Calculated properties

## Na2GeN2 [I4/mmm], -1.5% equibiaxial strain in (100)
DFT (PBEsol) results
remark: without LO-TO splitting
top optical phonon: 972 cm-1

## trigonal BaSi2, +0.75% equibiaxial strain in (0001)
HSEsol results
density of states within about 0.2 eV of the Fermi level: 0.226 states/eV per atom
mean Fermi velocity: 6.250 10⁵ m/s
energy relative to the unstrained cell: 1.289 meV/atom
mean in-plane stress, positive in tension: 1.103 GPa

## VWTaO6 [P42nm]
DFT (PBEsol) results
remark: not the ground state; doubtful
volume: 11 Å³/atom

## Sc2AgGa3 [Pmm2], at p = 16 GPa
DFT-LDA results
density of states within about 0.2 eV of the Fermi level: 0.546 states/eV per atom

## Rb2TiCl4Br2 [I4/mmm], +1.6% equibiaxial strain in (001)
SCAN0 results
calculated smallest direct gap: 4.058 eV

## hexagonal close-packed Ti, uniaxial strain ∥ [0001]: -1%
DFT (PBEsol) results
density of states within about 0.2 eV of the Fermi level: 1.125 states/eV per atom
mean Fermi velocity: 2.707 10⁵ m/s
Drude plasma energy (mean over directions): 4.007 eV
Drude plasma energy (in the basal plane): 4.014 eV
Drude plasma energy (along c): 3.994 eV
resistivity times mean free path, ρλ (mean over directions): 11.18 10⁻¹⁶ Ω m²
lab value: unstrained Ti (P63/mmc): plasma energy = 2.52 eV (Drude fit by eye to infrared optical constants)

## HIrSSe [R3m]
MACE-MPA-0 (machine-learned potential) results
lowest optical phonon at the zone centre (negative if imaginary): 172.1 cm⁻¹

## W3VCN [Imm2], +3% biaxial strain in the (010) plane, other dimensions held
PET-MAD-S 1.6 (machine-learned potential) results
remark: without LO-TO splitting
top optical phonon: 673 cm-1

## MgSc2HfO6 [R-3]
MACE-MPA-0 (machine-learned potential) results
shear modulus (Hill average): 68.28 GPa
Young's modulus (Hill average): 170.0 GPa
elastic constant C11: 320.7 GPa
elastic constant C12: 106.3 GPa
elastic constant C13: 36.64 GPa
elastic constant C33: 128.2 GPa

## GeSi8C [R3m], +1.5% biaxial strain in the (10-10) plane
r2SCAN+SOC results
density of states within about 0.2 eV of the Fermi level: 0.040 states/eV per atom
energy relative to the unstrained cell: 5.630 meV/atom
mean in-plane stress, positive in tension: 3.238 GPa

## Zr4AuZn3 [P4/mmm]
HSE06 hybrid DFT results
remark: doubtful: it includes the strain energy of another functional's geometry
energy of formation: -0.3 eV/atom

## Ge3Si [R3m], -1% biaxial strain in the (0001) plane
rMS-RPBEl results
volume: 22 Å³/atom